First-principles data

- orthorhombic AgC$_2$N$_3$ [Pnma], Te dopant on an Ag site, on 1 of 8 sublattice sites: hybrid DFT (HSE06) (remark: doubtful: the run may have ended in a false, metastable or unconverged electronic or spin state) calculated widest gap near the Fermi level 3.046 eV, calculated gap between filled and empty levels 0.000 eV, largest spin moment on one atom 0.216 μB
- triclinic Sr$_9$Al$_8$SnSi$_{18}$ [P1], middle one of the dopant pairs: SOGGA11 density of states within about 0.4 eV of the Fermi level 0.220 states/eV per atom
- tetragonal Y$_2$NbVSe$_8$ [I-4]: vdW-DF (remark: doubtful: the cell and its end members may not have kept one structure) energy of mixing from YVSe4 and YNbSe4 in the I41/a structure 2.227 meV/atom
- orthorhombic Fe$_{10}$Ga$_5$Sn [Immm]: SevenNet-l3i5 (machine-learned potential) shear modulus (Hill average) 32.03 GPa, Young's modulus (Hill average) 88.90 GPa, highest zone-centre vibration of the computed cell 247.3 cm⁻¹, Poisson's ratio (Hill average) 0.388, longitudinal speed of sound in a polycrystal 4.619 km/s, transverse speed of sound in a polycrystal 1.979 km/s
- tetragonal MgAgBi (001) [P4/nmm], 20.6 Å thick film: PET-OMat-S (machine-learned potential) surface energy 0.2 J/m2
- orthorhombic Au$_3$Sn$_2$ [Fdd2]: DFT (PBEsol) calculated band gap 0.0 eV
- trigonal InAl$_2$As$_2$Sb [P3m1], neutral missing Sb atom (next to 1 Al and 3 In), 48 atoms/cell: SCAN+rVV10 net spin moment of the cell 0.942 μB, largest spin moment on one atom 0.068 μB
- hexagonal SrHOBr (11-20) [P6$_3$mc], 4.1 Å thick film: hybrid DFT (HSE06) distance between the film's outermost nuclei 2.752 Å, shortest distance between two atoms 0.958 Å
- orthorhombic AgInSe$_2$: DFT (r2SCAN) volume 28 Å³/atom; vs observed: AgInSe2 (I-42d): volume 27.27 Å³/atom (diffraction)
- Ir$_2$Co, (110) surface slab, ~9 Å slab cut parallel to the {100} planes of the cubic parent structure: MGGAC net magnetic moment 0.9 μB/atom
- VNbCSn [P-6m2]: HSE12 calculated band gap 0.0 eV
- wolframite-type MgWO4 [P2/c], Bi substituting for W, 1 in 8: r2SCAN+D3(BJ) net spin moment of the cell 1 μB, largest spin moment on one atom 0.325 μB